Computed values

| Formula | Space group | Case | Functional | Average volume per atom [Å³ per atom] | measured |
|---|---|---|---|---|---|
| wurtzite-stannite Cu2HgGeS4 | - | +1.5% (010) biaxial strain | DFT (r2SCAN) | 20.2 | unstrained Cu2HgGeS4 (I-42m): volume 19.84 Å³/atom (diffraction) |
| La2Nb2C3 | C2/m | - | DFT (PBEsol) | 17.1 | - |
| MnCo7 | Fm-3m | +2% biaxial strain in the (001) plane | DFT (PBEsol) | 10.6 | - |
| Rb3TaTe4 | I-43m, cubic | +2.4% (001) biaxial strain | SevenNet-0 (machine-learned potential) | 43.7 | - |
| ZnS | P63mc, hexagonal | - | MACE-MPA-0 (machine-learned potential) | 20.2 | ZnS (16-layer polytype, P63mc): volume 19.78 Å³/atom (diffraction) |
| NbW3S7Se | P3m1, trigonal | at 4 gigapascals | rev-vdW-DF2 | 17.4 | - |
| C6H18I2N2Pd | C2/m, monoclinic | - | r2SCAN+rVV10 | 11.4 | - |
| NbMoW5 | Cm, monoclinic | - | MACE-MPA-0 (machine-learned potential) | 16.3 | - |
| TiAuAg | I4mm, tetragonal | - | MACE-MPA-0 (machine-learned potential) | 17.2 | - |
| NbMoTe4 | P-3m1, trigonal | +2% (0001) biaxial strain | r2SCAN+rVV10 | 27.2 | - |
| Ga2Al4P5As | P3m1, trigonal | - | GFN1-xTB (tight binding) | 21.8 | - |
| C9H5N | P-1, triclinic | at 4 gigapascals | rVV10 | 9.0 | C9H5N (P-1) at ambient pressure: volume 11.28 Å³/atom (120 K, diffraction) |